HSE06 gives Ga2Ti2O7 (gallium titanium oxide) [P2_1/c] a calculated smallest direct gap of 5.07 eV and a calculated band gap in the presence of spin-orbit coupling of 5.03 eV. HSE06 predicts that wurtzite lithium chloride has a calculated smallest direct gap of 7.33 eV, a crystal density of 1.71 g/cm3 and a decomposition energy (negative if stable) of -1950 meV atom⁻¹. In experiments on LiCl (Fm-3m), the density is 2.068 g/cm³ (single crystal, 295 K). In experiments on LiCl (NaCl structure, Fm-3m), the band gap is 9.4 eV. HSE06 gives Ra4GeSiSe8 [Pmc2_1] a calculated smallest direct gap of 2.55 eV. HSE06 predicts that SrCaHf7O16 (strontium calcium hafnium oxide) [R3] has a calculated smallest direct gap of 6.17 eV. HSE06 gives zinc azide [P2_1/c] a calculated smallest direct gap of 5.29 eV. HSE06+D3 predicts that BiSb3Te6 [R3m] has a calculated smallest direct gap of 0.27 eV, a calculated band gap in the presence of spin-orbit coupling of 0.07 eV, a crystal density of 7.22 g/cm3 and a decomposition energy (negative if stable) of 1 meV atom⁻¹. In the lab, BiSb3Te6 (alloy, R-3m) shows a band gap of 0.17 eV (FTIR absorption edge). HSE06 predicts that CuNbO3F [P-1] has a calculated smallest direct gap of 3.73 eV. HSE06 gives PbPd3P16F48 [I-4m2] a calculated smallest direct gap of 2.13 eV.